Computed values

Pd5CdP [P4/mmm], neutral N interstitial, 28-atom cell by SCAN+rVV10 → near-Fermi-level density of states (DOS, window half-width ≈ 0.4 eV) 0.318 states/eV per atom
Bi4PdRh [P4/mmm] by optB88-vdW → calculated band gap Eg 0.0 eV
TaW(311) surface [Fd-3m], thickness t = 5.8 Å by PET-OMat-S (machine-learned potential) → γ_surf 3.2 J/m²
RuAl2 [I4/mmm], Ti substituting for Al, 1 in 18 by HSE06 → calculated widest gap in the density of states around EF 0.416 eV, calculated ε(lowest unoccupied) − ε(highest occupied) 0.000 eV; vs measured: undoped RuAl2 (Fddd): band gap 0.3 eV (polycrystal, 95% dense, Arrhenius fit of resistivity above 500 K)
Ag2CaGa2 [P4/nmm] by GGA-PBEsol → near-Fermi-level density of states (DOS, window half-width ≈ 0.2 eV) 0.451 states/eV per atom
CaCs2F6Mn [Fm-3m], neutral fluorine vacancy defect (Vac_{F}), 30-atom supercell by LDA (remark: doubtful: the moment doesn't fit the electron count, so bands are partly filled on this k-mesh) → net spin magnetic moment per cell 14.62 Bohr magnetons, largest atomic spin magnetic moment 4.858 Bohr magnetons
LiS [Fmmm] by GGA-PBEsol (remark: doubtful) → a 6.238 Å, lattice parameter b 6.240 Å
ilmenite-type ZnTiO3 [R-3], Hg substituting for Zn, 1 in 8 by LDA (remark: doubtful: it includes the strain energy of another functional's geometry) → energy of substitution 3.1 eV
lithium ytterbium oxide, (001)-oriented slab, thickness ≈ 7 Å, Fe substituted for the outermost Yb by r²SCAN (remark: 4f moments left out) → net magnetic moment μ 0.8 μB per atom
HCdOF [Pmn21], (010) surface, 11.0 Å film by LDA → CBM depth below vacuum 5.2 eV
Bi2PbSeTe3 [Pm] by LDA (remark: doubtful: it includes the strain energy of another functional's geometry) → enthalpy of formation -0.3 eV/atom
GeMg3N8Si4 [C2], neutral magnesium vacancy defect (Vac_{Mg}) (site 2 of 2), 32-atom supercell by HSE06 → mean outward relaxation of the nearest neighbours around the defect 0.057 Å, max. displacement of host atoms 0.880 Å
cubic calcium difluoride, nickel incorporated on the calcium sublattice (Ni_{Ca}), 1 of 8 replaced by GGA-PBEsol → net spin magnetic moment per cell 2 Bohr magnetons, largest atomic spin magnetic moment 1.724 Bohr magnetons
F6Pb2Sr [Immm] by GGA-PBEsol → average electron effective mass 0.76 m0
Ca2Pb4Se3S3 [Pmmm] by HSE06 → enthalpy of formation -1.1 eV/atom
LaPSc [I4/mmm] by r2SCAN+SOC → near-Fermi-level density of states (DOS, window half-width ≈ 0.2 eV) 1.185 states/eV per atom
Al4HfIr5(110) surface [P4/mmm], thickness t = 8.4 Å by HSE06 → calculated band gap Eg 0.0 eV
AuNNb3 [R-3m], aluminum incorporated on the gold sublattice (Al_{Au}), 1 of 7 replaced by HSE06 → energy of substitution 0.0 eV
Ga2In4Se3Te3 [Cm], antimony incorporated on the tellurium sublattice (Sb_{Te}) (next to 2 Ga and 1 In), 1 of 9 replaced by HSE06+D3(BJ) (remark: doubtful: it includes the strain energy of another functional's geometry) → energy of substitution 1.6 eV
RbKAuSb [Ama2], neutral Au-on-Sb antisite, 32-atom cell by HSE06 → calculated widest gap in the density of states around EF 0.796 eV, calculated ε(lowest unoccupied) − ε(highest occupied) 0.796 eV
BeSeTe3Zn3(010) surface [Cm], thickness t = 8.3 Å by HSE06 → calculated minimum direct band gap 2.899 eV
C4Hf5N2Zr [P3m1] by HISS → near-Fermi-level density of states (DOS, window half-width ≈ 0.4 eV) 0.125 states/eV per atom
MnS4Sc2 [I41/amd], indium incorporated on the scandium sublattice (In_{Sc}), 1 of 8 replaced by GGA-PBEsol (remark: not the ground state) → a 7.414 Å, length of lattice vector c 10.47 Å, mean distance between the dopant and its 6 nearest neighbours 2.615 Å, ΔV_atom/V_atom 0.768 %
kagome-staircase nickel orthovanadate, antimony incorporated on the nickel sublattice (Sb_{Ni}) (site 1 of 2), 1 of 6 replaced by r²SCAN (remark: doubtful) → a 5.885 Å, lattice parameter b 11.47 Å, length of lattice vector c 8.375 Å, mean distance between the dopant and its 6 nearest neighbours 2.002 Å, ΔV_atom/V_atom 3.242 %
IrPd3Sc4 [P4/mmm] by N12 → near-Fermi-level density of states (DOS, window half-width ≈ 0.4 eV) 0.715 states/eV per atom
TlSnGaF6 [P3], Ag substituting for Sn, 1 in 6 by HSE06 → calculated widest gap in the density of states around EF 2.714 eV, calculated ε(lowest unoccupied) − ε(highest occupied) 1.987 eV, net spin magnetic moment per cell 1 Bohr magnetons, largest atomic spin magnetic moment 0.240 Bohr magnetons
ZrTiTe3 [P21/m], (010) surface, 7.6 Å film by HSE06 → ionization potential 4.8 eV
Ag8Ge, (100) film, about 9 Å thick by HSE06 → near-Fermi-level density of states (DOS, window half-width ≈ 0.2 eV) 0.256 states/eV per atom
Ir5TaW4(110) surface [P4/mmm], thickness t = 7.8 Å by r2SCAN+rVV10 → γ_surf 4.0 J/m²
CrNb3(110) surface [Fm-3m], thickness t = 4.5 Å by HISS → near-Fermi-level density of states (DOS, window half-width ≈ 0.2 eV) 0.885 states/eV per atom
Co2Ni2Si3Ge5 [Cm], neutral Ge-on-Si antisite (site 2 of 3), 36-atom cell, from the pure elements by r²SCAN → E_f 0.3 eV
Rb4SeTe(11-20) surface [R-3m], thickness t = 5.8 Å by HSE06 → mean distance to the closest neighbouring atom 3.400 Å, vertical distance between the film's topmost and bottommost nuclei 3.168 Å, shortest nearest-neighbor distance 3.353 Å